First-principles data

formula & space group & case & functional & remark & result & expt. \\
\hline
cadmium mercury zinc sulfide CdHgZn$_{2}$S$_{4}$ & No. 8 & neutral S vacancy (next to 3 Cd and 1 Zn), (10-10)-oriented, in-plane biaxial strain of +1%, supercell size 32 atoms & PBE & - & computed largest E$_{g}$ near the Fermi energy 1.236 eV; computed E$_{gap}$ (HOMO-LUMO) 1.236 eV & - \\
α-trilithium nitride & - & +1% biaxial strain in the (0001) plane & r2SCAN+D4 & - & computed largest E$_{g}$ near the Fermi energy 1.419 eV; computed E$_{gap}$ (HOMO-LUMO) 1.419 eV & unstrained Li3N (P6/mmm): band gap 2.2 eV (300 K) \\
caesium calcium chloride (CsCaCl$_{3}$) & No. 65 & with -1.5% equibiaxial strain parallel to (110) in the ordered crystal's frame & PBE+D3(BJ) & - & computed largest E$_{g}$ near the Fermi energy 5.364 eV; computed E$_{gap}$ (HOMO-LUMO) 5.364 eV & - \\
gallium aluminum nitride GaAlN$_{2}$ & No. 160 & - & r2SCANh & - & computed largest E$_{g}$ near the Fermi energy 3.955 eV; computed E$_{gap}$ (HOMO-LUMO) 3.955 eV & - \\
indium gallium phosphide InGaP$_{2}$ & No. 156 & neutral Ga vacancy (site 2 of 3), cell size N$_{atoms}$ = 36 & PBE+D3 & doubtful: the moment doesn't fit the electron count, so bands are partly filled on this k-mesh & computed largest E$_{g}$ near the Fermi energy 0.323 eV; computed E$_{gap}$ (HOMO-LUMO) 0.000 eV & undoped InGaP2 (phase not stated): band gap 1.8 eV \\
calcium tin selenide Ca$_{3}$SnSe$_{4}$ & No. 47 & neutral F at an interstitial site, cell size N$_{atoms}$ = 32 & PBEsol & - & computed largest E$_{g}$ near the Fermi energy 1.024 eV; computed E$_{gap}$ (HOMO-LUMO) 0.000 eV & - \\
Zn₃SSeTe & P3m1 & bismuth dopant on a sulfur site (Bi_S) (site 2 of 2), substitution level 1/6 & LDA & doubtful: the moment doesn't fit the electron count, so bands are partly filled on this k-mesh & computed largest E$_{g}$ near the Fermi energy 0.390 eV; computed E$_{gap}$ (HOMO-LUMO) 0.000 eV & - \\
Cd$_{4}$S$_{3}$Se & No. 156 & neutral S vacancy (site 3 of 3), cell size N$_{atoms}$ = 32 & PBE & - & computed largest E$_{g}$ near the Fermi energy 1.333 eV; computed E$_{gap}$ (HOMO-LUMO) 1.333 eV & - \\
cadmium zinc selenide CdZn$_{2}$Se$_{3}$ & No. 156 & neutral Cd-on-Zn antisite defect (site 4 of 4), cell size N$_{atoms}$ = 48 & vdW-DF-cx & - & computed largest E$_{g}$ near the Fermi energy 0.924 eV; computed E$_{gap}$ (HOMO-LUMO) 0.924 eV & - \\
MgZnSiO4 & Imma & In substituting for Si, 1 in 8 & HSE06+D3(BJ) & - & computed largest E$_{g}$ near the Fermi energy 4.173 eV; computed E$_{gap}$ (HOMO-LUMO) 0.000 eV; total magnetic moment per cell 0.987 μB; largest atomic spin magnetic moment 0.068 μB & - \\
rutile-type CaBr2 & P42/mnm & - & HSE06@PBE & - & computed largest E$_{g}$ near the Fermi energy 5.684 eV; computed E$_{gap}$ (HOMO-LUMO) 5.684 eV & - \\
WMoSe$_{2}$Te$_{2}$ & No. 187 & - & LDA & - & computed largest E$_{g}$ near the Fermi energy 0.592 eV; computed E$_{gap}$ (HOMO-LUMO) 0.592 eV & - \\
Al$_{2}$AsSb & No. 156 & - & PBE & - & computed largest E$_{g}$ near the Fermi energy 0.260 eV; computed E$_{gap}$ (HOMO-LUMO) 0.260 eV & - \\
lithium yttrium selenide LiYSe$_{2}$ & No. 166 & Zr substituting for Y, Zr doping level: 25% & revPBE & doubtful: the moment doesn't fit the electron count, so bands are partly filled on this k-mesh & computed largest E$_{g}$ near the Fermi energy 1.188 eV; computed E$_{gap}$ (HOMO-LUMO) 0.000 eV & - \\
SnSSe & No. 156 & P substituting for Se (site 1 of 5), P doping level: 6.67% & r2SCAN0 & doubtful: the run may have ended in a false, metastable or unconverged electronic or spin state & computed largest E$_{g}$ near the Fermi energy 1.109 eV; computed E$_{gap}$ (HOMO-LUMO) 0.000 eV; total magnetic moment per cell 0.000 μB; largest atomic spin magnetic moment 0.000 μB & SnSSe (alloy, P-3m1): band gap 1.59 eV (nanostructure, diffuse reflectance) \\
Sb4SeSTe4 & P1 & I substituting for Te (site 1 of 4), 1 in 12 & r2SCAN & - & computed largest E$_{g}$ near the Fermi energy 0.763 eV; computed E$_{gap}$ (HOMO-LUMO) 0.000 eV & - \\
MoSSe & No. 187 & Ta substituting for Mo (next to 6 S), substituted fraction x = 1/8 & r2SCAN+D3(BJ) & - & computed largest E$_{g}$ near the Fermi energy 0.678 eV; computed E$_{gap}$ (HOMO-LUMO) 0.000 eV & MoSSe (P3m1): optical gap 1.78 eV (film, 1 layer, 0 K, photoluminescence of the neutral exciton) \\
GaAl2PAs2 & P3m1 & neutral Ga vacancy, 24-atom cell & r2SCAN & doubtful & computed largest E$_{g}$ near the Fermi energy 1.380 eV & - \\
GeSi$_{6}$ & No. 8 & C substituting for Ge (site 2 of 2), substituted fraction x = 1/6 & GFN1-xTB (tight binding) & - & computed largest E$_{g}$ near the Fermi energy 0.395 eV; computed E$_{gap}$ (HOMO-LUMO) 0.395 eV & - \\
magnesium cadmium zinc sulfide MgCd$_{2}$Zn$_{2}$S$_{5}$ & No. 160 & - & r2SCAN+D3(BJ) & - & computed largest E$_{g}$ near the Fermi energy 2.079 eV; computed E$_{gap}$ (HOMO-LUMO) 2.079 eV & - \\
NaInW2O8 & P2 & - & r2SCAN & - & computed largest E$_{g}$ near the Fermi energy 3.502 eV; computed E$_{gap}$ (HOMO-LUMO) 3.502 eV & - \\
tetragonal strontium titanium trioxide & - & neutral Li at an interstitial site, cell size N$_{atoms}$ = 40 & PBE & - & computed largest E$_{g}$ near the Fermi energy 2.119 eV; computed E$_{gap}$ (HOMO-LUMO) 0.000 eV & undoped SrTiO3 (perovskite, I4/mcm): band gap 3.22 eV (single crystal, 8 K, photoluminescence) \\
gahnite (zinc aluminate) & - & neutral Al-on-Zn antisite defect, cell size N$_{atoms}$ = 28 & PBEsol+D3(BJ) & - & computed largest E$_{g}$ near the Fermi energy 3.968 eV; computed E$_{gap}$ (HOMO-LUMO) 0.000 eV & - \\
CdZn$_{5}$S$_{3}$Se$_{3}$ & No. 156 & - & HSE06 & - & computed largest E$_{g}$ near the Fermi energy 1.896 eV; computed E$_{gap}$ (HOMO-LUMO) 1.896 eV & - \\